Computed values

double perovskite Sr₂InNbO₆ [No. 14] was studied in B3LYP, where its calculated smallest direct gap equals 5.56 eV.
chalcopyrite ZnSnP2 [I-42d] was studied in r2SCAN+rVV10, corrected for spin-orbit coupling, where its calculated smallest direct gap equals 1.26 eV. Measurements on it find a band gap of 1.66 eV (chalcopyrite, at Γ).
KBiSe2 [R-3m] (on the r2SCAN+rVV10 structure) was studied in PBEsol-1/2, where its calculated smallest direct gap equals 2.57 eV. Experiment gives KBiSe2 (alloy, Fm-3m) a band gap of 0.84 eV (diffuse reflectance).
RbBiGeS₄ [No. 14] was studied in PBEsol, where its calculated smallest direct gap equals 1.81 eV.
Sm₂Ti₂O₅S₂ [No. 139] (on the r2SCAN structure) was studied in HSE06 (remark: 4f levels left out), where its calculated smallest direct gap equals 1.97 eV. As measured, it has a band gap of 2.1 eV.
Within PBE0, Li₂SO₄·H₂O [No. 4] is found to have a calculated smallest direct gap of 8.35 eV.
B₄C [No. 8] (on the r2SCAN structure) was studied in LC-ωPBE, where its calculated smallest direct gap equals 8.78 eV. In the lab, B4C (icosahedral, R-3m) shows a band gap of 2.0 eV.
BaLa₂In₂S₇ [No. 55] (on the r2SCAN structure) was studied in LAK, where its calculated smallest direct gap equals 2.11 eV.
orthorhombic GeS (on the r2SCAN+rVV10 structure) was studied in B3LYP, where its calculated smallest direct gap equals 2.24 eV. Experiment gives GeS (Pnma) a smallest direct gap of 1.7 eV (single crystal, 20 K, photoreflectance).
Within LC-ωPBE, YAG (Y₃Al₅O₁₂) (on the r2SCAN structure) is found to have a calculated smallest direct gap of 11.89 eV. When Y3Al5O12 (Ia-3d) is measured, the band gap is 6.5 eV.
NaInO₂ [No. 166] was studied in HSE06, where its calculated smallest direct gap equals 3.68 eV. When it is measured, the band gap is 3.9 eV (powder).
pyrite-type MnSe₂ (on the r2SCAN structure) was studied in HSE06, where its calculated smallest direct gap equals 1.87 eV.